DFT results

With PBE, we obtain for the (001) facet of hessite (Ag2Te) (7.7 Å thin film) a calculated lowest direct band-gap energy E_dir of 0.626 eV.
With HSE06@PBE, we obtain for a sheet of WMoSe4 (No. 12) (3-layer) a calculated lowest direct band-gap energy E_dir of 1.701 eV. As measured, bulk WMoSe4 (alloy, P63/mmc) has a smallest direct gap of 1.56 eV (optical absorption at room temperature).
Calculations on a sheet of SnGeS2Se2 (P2/m) (3 layers) with LDA (remark: doubtful: the gap is so narrow that the bands may be crossed or inverted) yield a calculated lowest direct band-gap energy E_dir of 0.230 eV.
With rev-vdW-DF2, we obtain for PbSe (No. 63) a calculated lowest direct band-gap energy E_dir of 0.760 eV. As measured, PbSe (rocksalt, Fm-3m) has a smallest direct gap of 0.29 eV (300 K, direct).
With PBE, we obtain for monoclinic NaOH a calculated lowest direct band-gap energy E_dir of 3.085 eV.
With GLLB-SC, we obtain for 4H-ZnS (No. 186) a calculated lowest direct band-gap energy E_dir of 3.526 eV. Experimentally, ZnS (P63mc) has a band gap of 3.85 eV (4H).
Calculations on the (110) facet of chalcopyrite CuInTe2 (8.7 Å thin film) with optB86b-vdW yield a calculated lowest direct band-gap energy E_dir of 0.769 eV. Measurements on bulk CuInTe2 (chalcopyrite, I-42d) find a band gap of 1.01 eV.
Calculations on CdS (No. 194) with HSE06@PBE yield a calculated lowest direct band-gap energy E_dir of 1.496 eV. As measured, CdS (P63mc) has a band gap of 2.42 eV.
With LDA, we obtain for the (010) facet of InGa2Al2As5 (No. 8) (8.2 Å thin film) a calculated lowest direct band-gap energy E_dir of 1.068 eV.
Calculations on the (001) facet of pyrite-type CdS2 (9.4 Å thin film) with PBE yield a calculated lowest direct band-gap energy E_dir of 1.284 eV.
With HSE06, we obtain for the (010) facet of SnGeSi4 (No. 8) (film thickness: 6.0 Å, termination: H) a calculated lowest direct band-gap energy E_dir of 2.204 eV.
With PBEsol, we obtain for a (0001) film of GeO2 (thickness ≈ 10 Å) a calculated lowest direct band-gap energy E_dir of 3.313 eV.
With LAK, we obtain for the (100) surface of In3PAsSb (Imm2) (10.9 Å film) a calculated lowest direct band-gap energy E_dir of 0.932 eV.
With PBEsol+D3, we obtain for the (010) facet of HgZn5Te6 (No. 8) (19.5 Å thin film) a calculated lowest direct band-gap energy E_dir of 1.278 eV.
With LDA, we obtain for a sheet of 1T-PtSe2 (No. 164) (layer number N = 1) a calculated lowest direct band-gap energy E_dir of 1.569 eV.
With SCAN, we obtain for a sheet of ZrSSe (No. 156) (2-layer) a calculated lowest direct band-gap energy E_dir of 1.495 eV.
With PBE0@PBE, we obtain for the (11-20) surface of CuPt-ordered In2PAs (R3m) (8.5 Å film) a calculated lowest direct band-gap energy E_dir of 2.314 eV.
Calculations on the (100) facet of KLaPdO3 (No. 12) (13.0 Å thin film) with PBE yield a calculated lowest direct band-gap energy E_dir of 0.688 eV.
With PBE0@PBE, we obtain for rocksalt BaS (No. 225) a calculated lowest direct band-gap energy E_dir of 3.840 eV. Experimentally, it has a smallest direct gap of 3.94 eV (NaCl type, single crystal, 2 K, direct gap at X point).
Calculations on the (100) facet of cristobalite SiO2 (No. 92) (7.4 Å thin film) with HSE06@PBE yield a calculated lowest direct band-gap energy E_dir of 7.518 eV. Measurements on bulk SiO2 (P42/mnm) find an optical gap of 8.75 eV (single crystal, 290 K, optical absorption threshold).
With RPBE, we obtain for the (010) facet of In2GaAsSb2 (No. 44) (20.2 Å thin film) (remark: doubtful: the gap is so narrow that the bands may be crossed or inverted) a calculated lowest direct band-gap energy E_dir of 0.053 eV.
With HSE06@PBE, we obtain for the (010) facet of MgZn2O3 (No. 44) (9.8 Å thin film) a calculated lowest direct band-gap energy E_dir of 3.412 eV. When MgZn2O3 (alloy, P63mc) is measured, the band gap is 3.99 eV (film, optical transmission).
With PBE, we obtain for the (100) facet of BaZnAsF (No. 129) (4.2 Å thin film) a calculated lowest direct band-gap energy E_dir of 1.028 eV.
Calculations on MgCdSe2 (No. 122) with PBE0@PBE yield a calculated lowest direct band-gap energy E_dir of 3.147 eV.